DFT results

crystal; space group; case; theory; atomic volume [Å³ per atom]; lab value
B1 aluminium nitride; -; -; PBEsol; 8.3; AlN (P63mc): volume = 10.43 Å³/atom (diffraction)
rock-salt rubidium bromide; -; -; WC; 40.5; volume = 40.65 Å³/atom (diffraction)
monoclinic NiPt3Ge2Si2; Pm, No. 6; -; PBEsol; 14.9; -
monoclinic silicon(IV) oxide; C2, No. 5; -; SevenNet-0 (machine-learned potential); 17.5; SiO2 (P3221): volume = 12.56 Å³/atom (298 K, diffraction)
cubic cobalt monosilicide; Fm-3m, No. 225; -; GFN1-xTB (tight binding); 13.0; -
tetragonal vanadium trifluoride oxide; P-421m, No. 113; -; PBE+D3(BJ); 13.6; VOF3 (P21/c): volume = 13.02 Å³/atom (183 K, diffraction)
rhombohedral Al6GaAs5Sb2; R3m, No. 160; +1.6% biaxial strain in the (0001) plane; GFN1-xTB (tight binding); 23.6; -
orthorhombic GeSi2O6; C222, No. 21; -1% uniaxial strain along [001]; rigid-ion Morse (force field); 14.9; -